CuCdAlS3 (C2221) / r2SCAN+rVV10 / E_form: -0.89 eV per atom
Fe5Ga2Al (I4/mmm) / DFT-r2SCAN / E_form: -0.07 eV per atom
LaSbTe (P4/nmm) / DFT-r2SCAN / E_form: -1.48 eV per atom
Pt2Ag3 (R-3m) / r2SCAN+rVV10 / E_form: -0.07 eV per atom
Lu2In (P63/mmc) / r2SCAN+rVV10 / E_form: -0.42 eV per atom
BaPbBi4Nb4O18 (Amm2) / DFT-r2SCAN / E_form: -2.31 eV per atom
MgSb2Se4 (Cmc21) / r2SCAN+rVV10 / E_form: -0.63 eV per atom
V54N (P-4m2), without spin polarization / DFT-r2SCAN / E_form: -0.03 eV per atom
Hf3TiC4 (P4/mmm) / DFT-r2SCAN / E_form: -1.02 eV per atom
Cd2OS (I-42d) / DFT-HSE06 / E_form: -0.86 eV per atom
Sr16Mn7SnMo8O48 (P-1) / r2SCAN+U / E_form: -2.64 eV per atom
Mn24Al5 (I-43m) / DFT-r2SCAN / E_form: -0.05 eV per atom
RbSr(CO3)F (P-6m2) / DFT-r2SCAN / E_form: -2.60 eV per atom
aluminum nitride / r2SCAN+rVV10 / E_form: -1.68 eV per atom; vs measured: formation enthalpy -318 kJ/mol (hexagonal, 298.15 K)
HfPd (Cmcm) / DFT-r2SCAN / E_form: -0.68 eV per atom; vs measured: formation enthalpy -134.8 kJ/mol (high-temperature mixing calorimetry at 1400 K)
Li3Nb4VO12 (P1) / DFT-r2SCAN / E_form: -2.73 eV per atom
CaEuN2 (C2/m) / r2SCAN+rVV10 / E_form: -1.04 eV per atom
indium oxyfluoride (Fddd) / DFT-r2SCAN / E_form: -2.30 eV per atom
BaCdAsF (P4/nmm) / DFT-r2SCAN / E_form: -2.10 eV per atom
SrAl2 (Imma) / DFT-r2SCAN / E_form: -0.30 eV per atom
Sr8Mn4Ge7SiO4S24 (Cm) / DFT-r2SCAN / E_form: -1.50 eV per atom
CuHg2InSe4 (I-42m) / r2SCAN+rVV10 / E_form: -0.38 eV per atom
double perovskite Ca2CoWO6 / r2SCAN+U / E_form: -2.63 eV per atom
Ca3InP3 (Pnma) / r2SCAN+rVV10 / E_form: -1.17 eV per atom
Zr30PtSn18Si5 (R-3m) / DFT-r2SCAN / E_form: -0.77 eV per atom
Be35TcO36 (P3m1) / DFT-r2SCAN / E_form: -2.84 eV per atom
Ti4Co3Ni9 (P-6m2) / DFT-r2SCAN / E_form: -0.38 eV per atom
LiPd2Sn (Fm-3m) / DFT-r2SCAN / E_form: -0.64 eV per atom
NiPd (R-3m) / DFT-r2SCAN / E_form: 0.03 eV per atom
SrZnIn3 (I4mm) / DFT-r2SCAN / E_form: -0.42 eV per atom
ScZr3O (Pm-3m) / r2SCAN+rVV10 / E_form: -1.18 eV per atom
ReSi17N24 (Pm) / DFT-r2SCAN / E_form: -1.14 eV per atom